Experiment gives Sb2Se3 (orthorhombic, Pbnm setting, Pnma) an ionisation energy of 5.13 eV ((100) face, XPS valence band edge and secondary electron cut-off). With hybrid DFT (HSE06), we obtain for a 2D slab of rhombohedral antimony selenide (1L) an ionization potential of 5.8 eV.
With PW91, we obtain for a 2D slab of HfSnS4 in No. 12 (2-layer) an ionization potential of 6.6 eV.
Experiment gives InSb (F-43m) an ionisation energy of 4.8 eV (photoemission threshold). With DFT (LDA), we obtain for the (10-10) face of wurtzite indium antimonide in No. 186 (7.9 Å slab) an ionization potential of 4.8 eV.
Calculations on the (11-20) face of wurtzite boron nitride (3.8 Å slab) with DFT (LDA) yield an ionization potential of 6.5 eV.
Calculations on the (11-20) face of AgCuCl2 in No. 156 (5.9 Å slab) with DFT-PBEsol yield an ionization potential of 5.6 eV.
With DFT (r2SCAN), we obtain for the (11-20) surface of Ga2S3 in R-3 (6.2 Å film) (remark: doubtful: the cells may differ in a second way, such as a distortion that only some of them made, so their differences needn't come from the stated change) an ionization potential of 6.7 eV.
With HSE06@PBE, we obtain for the (110) face of RbInS2 in No. 122 (10.4 Å slab) an ionization potential of 5.9 eV.
In experiments on AlN (P63mc), the ionisation energy is 9.5 eV (air-exposed epitaxial film, unchanged after sputter and anneal, synchrotron ARUPS). With DFT-PBE, we obtain for the (10-10) face of wurtzite aluminum nitride in No. 186 (10.8 Å slab) an ionization potential of 5.7 eV.
Calculations on the (11-20) surface of LiGaGe in P63mc (10.5 Å film) with DFT (LDA) yield an ionization potential of 4.2 eV.
With HSE06@PBE, we obtain for the (100) face of In2GaP3 in No. 119 (8.1 Å slab) an ionization potential of 5.6 eV.
With PBE+D3(BJ), we obtain for a 2D slab of scandium(III) telluride (Sc2Te3) in No. 166 (1L) an ionization potential of 5.2 eV.
With r²SCAN+D3(BJ), we obtain for a sheet of SrSbSe2F in P4/nmm (1 layer) an ionization potential of 4.9 eV.
Calculations on the (100) face of Si3CGe2 in No. 119 (7.3 Å thick hydrogen-passivated film) with DFT-PBEsol yield an ionization potential of 4.1 eV.
With HSE06@PBE, we obtain for the (010) face of Mg3Cd2O5 in No. 71 (8.9 Å slab) an ionization potential of 6.2 eV.
Calculations on the (010) face of SnGeSi4 in No. 44 (6.0 Å thick hydrogen-passivated film) with DFT-PBEsol yield an ionization potential of 4.5 eV.
Calculations on the (010) face of AuLiTe4 in No. 13 (8.8 Å slab) with PBE+D3(BJ) yield an ionization potential of 4.2 eV.